GeSe, sheet / GGA-PBEsol (remark: doubtful) / electron effective mass 0.12 m_e
AlAs, -1.2% uniaxial strain along [001] / GGA-PBE / lowest zone-center optical phonon frequency (negative if imaginary) 346.6 cm^-1 / ε_∞ (isotropic average) 9.516 / directionally averaged long-wavelength refractive index 3.085 [observed: unstrained AlAs (F-43m): electronic permittivity = 8.16; unstrained AlAs (zincblende, F-43m): refractive index = 3.3 (at 500 nm)]
trigonal SnSi5C4Ge2 (space group P3m1) / SevenNet-0 (machine-learned potential) / C44 42.68 GPa
trigonal ScIn3N4 (space group P3m1) / PET-MAD-S 1.6 (machine-learned potential) / V/N 15.3 A^3/atom
WMoS2Te2 (space group P-6m2) / DFT-LDA (remark: doubtful: it includes the strain energy of another functional's geometry) / formation energy from the elements -0.48 eV per atom
cubic Mn3Ga (space group Fm-3m), -1% biaxial strain in the (001) plane / SevenNet-l3i5 (machine-learned potential) (remark: not the ground state) / E_strained − E_unstrained 0.496 meV per atom / direction-averaged in-plane stress σ_ip (positive for tension) -0.639 GPa
tetragonal SiGeO4 (space group I4_1md), -1% uniaxial strain along [001] / rigid-ion Morse (force field) (remark: without LO-TO splitting) / ω_max(Γ) 1025 cm^-1
anatase-type ZrO2, -3% biaxial strain in the (110) plane, other dimensions held / GGA-PBEsol / E_strained − E_unstrained 33.21 meV per atom / direction-averaged in-plane stress σ_ip (positive for tension) -12.73 GPa
GaSb, +3% uniaxial strain along [110], other dimensions held / GGA-PBE / avg. NN distance r_NN 2.705 Å / minimum first-shell distance around Ga 2.705 Å / longest Ga–neighbour distance in the first coordination sphere 2.732 Å
Al6PAs3Sb2 (space group P3m1), +1.6% biaxial strain in the (10-10) plane, other dimensions held / GGA-PBE (remark: doubtful: the gap is so narrow that the bands may be inverted) / reciprocal of the direction-averaged inverse hole effective mass 0.237 m_e
cubic CaF2, -0.5% uniaxial strain along [001] / GGA-PBE / E_strained − E_unstrained 0.225 meV per atom / longitudinal stress in uniaxial tension (+) or compression (−) -0.688 GPa
triclinic ZrGe2S2O4 (space group P1) / r²SCAN / reciprocal of the direction-averaged inverse hole effective mass 1.743 m_e
orthorhombic SnSiO4 (space group Cmmm), +0.8% biaxial strain in the (001) plane / GW (G0W0@PBE) / calculated VBM–CBM gap 4.04 eV
monoclinic InAl3AsBi3 (space group Cm) / PET-OMat-S (machine-learned potential) / formation energy from the elements 0.00 eV per atom
hexagonal SnReTe4 (space group P-6m2), at 4 GPa / DFT-LDA / average DOS within approximately ±0.2 eV of the Fermi level 0.746 states/eV per atom
tetragonal V3C2F (space group P-4m2), +2.4% biaxial strain in the (001) plane, other dimensions held / GGA-PBE / average DOS within approximately ±0.2 eV of the Fermi level 0.876 states/eV per atom / spin polarisation near the Fermi level 32.38 % / maximum atom-resolved spin moment 0.796 Bohr magnetons / direction-averaged in-plane stress σ_ip (positive for tension) 8.559 GPa
monoclinic MnC2O6 (space group P2_1/c), +2.4% biaxial strain in the (001) plane, other dimensions held / r2SCAN+D3(BJ) / maximum atom-resolved spin moment 3.016 Bohr magnetons / E_strained − E_unstrained 1.298 meV per atom / direction-averaged in-plane stress σ_ip (positive for tension) 1.098 GPa
rhombohedral CdZnAsBr (space group R3m), on the lattice of CdZnAsI / PBE+D3(BJ) (remark: without LO-TO splitting) / ω_max(Γ) 248 cm^-1
tetragonal Hf3SnO8 (space group P-4m2) / r²SCAN / electron effective mass 0.47 m_e
tetragonal PbTiO2S (space group P4mm) / HSE / calculated VBM–CBM gap 1.46 eV
HfSi3C3Sn (space group P3m1) / LAK (remark: doubtful) / average DOS within approximately ±0.4 eV of the Fermi level 0.232 states/eV per atom
GaAlAsSb (space group P3m1), -1.6% uniaxial strain along [0001] / GGA-PBE (remark: without LO-TO splitting) / ω_max(Γ) 313 cm^-1
Au4SnIn (space group R3), at 8 GPa / r²SCAN / lattice parameter along the a axis 5.465 Å / c lattice constant 13.05 Å / density 15.07 g/cm^3 / avg. NN distance r_NN 2.778 Å / average nearest-neighbor distance at the 16-coordinate In site 3.239 Å
WReS4, 2D form, +1% uniaxial strain along a shortest lattice vector / r²SCAN / WF 4.16 eV
monoclinic AgPd6AuSn4 (space group C2/m), -1% biaxial strain in the (001) plane / GGA-PBEsol / calculated VBM–CBM gap 0.00 eV
cinnabar-type HgTe / GGA-PBEsol / formation energy from the elements -0.06 eV per atom [observed: HgTe (F-43m): formation enthalpy = -33.9 kJ/mol (298 K)]
tetragonal Ga3AsSb2 (space group I-4m2), -2.4% uniaxial strain along [001] / MACE-MPA-0+D3(BJ) (machine-learned potential) / lowest zone-center optical phonon frequency (negative if imaginary) 53.65 cm^-1
orthorhombic PbCl2 (space group Cmce) / rev-vdW-DF2 / density 4.859 g/cm^3 / avg. NN distance r_NN 2.908 Å / lattice parameter along the a axis 4.407 Å / b 7.389 Å / average nearest-neighbor distance at the 3-coordinate Cl site 2.917 Å [observed: PbCl2 (cotunnite, Pnma): density = 5.88 g/cm³ (calculated from X-ray cell)]
β-SiC, +1% biaxial strain in the (111) plane / PET-OMat-S (machine-learned potential) / E_strained − E_unstrained 3.606 meV per atom / direction-averaged in-plane stress σ_ip (positive for tension) 5.385 GPa
RuPt2Ni (space group P4/mmm), -1.2% uniaxial strain along [110] / SCAN (remark: doubtful) / average Fermi velocity 3.036 10⁵ m/s
orthorhombic HfNiSi2 (space group Pmm2) / GGA-PBE (remark: doubtful: it includes the strain energy of another functional's geometry) / formation energy from the elements -0.41 eV per atom
monoclinic PbGe2SiSe5 (space group Cm) / GGA-PBE / V/N 26.3 A^3/atom